Computed values

HSE gives Hg₃MgS₂Te₂ [#6] a calculated direct gap Eg,dir of 0.424 eV.
HSE gives Mg2SSe [I-42d] a calculated direct gap Eg,dir of 3.959 eV.
HSE gives kesterite SnZnAgCuSe₄ a calculated direct gap Eg,dir of 0.531 eV. Measurements on SnZnAgCuSe4 (alloy, I-4) find a band gap of 1.12 eV (film).
vdW-DF3-opt1 predicts that ordered Mg₀.₇₅Hg₀.₂₅S [#65] (remark: doubtful: the gap is so narrow that the bands may be crossed or inverted) has a calculated direct gap Eg,dir of 0.103 eV.
HISS predicts that beta-yttrium disilicate [#12] (-1% biaxial strain in the (001) plane) has a calculated direct gap Eg,dir of 7.600 eV.
HSE06+D3(BJ) predicts that MgTl2S4 [R-3m] (on the lattice of MgTl2Se4) has a calculated direct gap Eg,dir of 1.201 eV.
HSE gives Zn₃Pb₂S₃Te₂ [#160] (remark: doubtful) a calculated direct gap Eg,dir of 0.811 eV.
MS2 gives SnCaSSe [#25] (remark: doubtful: the gap is so narrow that the bands may be crossed or inverted) a calculated direct gap Eg,dir of 0.155 eV.